Simulation summary

compound & symmetry & case & method & result & experiment \\
\hline
Mg3As2 & P63/mmc, no. 194 & - & r2SCAN+rVV10 & energy of formation -0.73 eV per atom & Mg3As2 (cubic, Ia-3): formation enthalpy = -421 kJ/mol \\
calcite-type InBO3 & R-3c & - & r2SCAN & net moment 0.00 μB per atom & - \\
LaBiCdO2F4 & I4mm & - & r2SCAN+rVV10 & energy of formation -2.71 eV per atom & - \\
CoO(OH) & R3m, no. 160 & - & r2SCAN+rVV10 & shear modulus 64 GPa; Young's modulus 170 GPa & - \\
Bi3O2S2Cl & I4mm, no. 107 & - & r2SCAN+rVV10 & bulk modulus 68 GPa & - \\
BiPaHfO6 & C2/m, no. 12 & - & r2SCAN & calculated band gap 3.09 eV & - \\
TiGe3N5 & Pnma & - & r2SCAN & energy of formation -0.49 eV per atom & - \\
CrNb12O12 & Im-3m, no. 229 & - & r2SCAN & energy of formation -1.99 eV per atom & - \\
SrCeBiAuO6 & Pm, no. 6 & - & r2SCAN & density 8.15 g/cm³; cohesive energy 4.97 eV/atom & - \\
Lu2BeO4 & Fd-3m, no. 227 & - & r2SCAN & density 8.45 g/cm³; energy above competing phases 452 meV/atom; cohesive energy 6.56 eV/atom & - \\
orthorhombic Ag3Sn & - & - & r2SCAN+rVV10 & volume 18.4 Å³ per atom & volume = 18.49 Å³/atom (diffraction) \\
La2Sc3Ni5 & Pmmn, no. 59 & - & r2SCAN & energy of formation -0.33 eV per atom & - \\
ScAlO3 & R3c, no. 161 & - & r2SCAN & density 4.08 g/cm³; energy above competing phases 55 meV/atom; cohesive energy 6.76 eV/atom & ScAlO3 (perovskite, Pnma): density = 4.28 g/cm³ \\
Zr3Ir4Zn & Im-3m & (211) surface & r2SCAN & surface energy 1.66 J/m² & - \\
Si3S4 & C2 & - & r2SCAN+rVV10 & volume 21.6 Å³ per atom & - \\
CaMgSi & F-43m & - & r2SCAN & energy of formation -0.41 eV per atom & - \\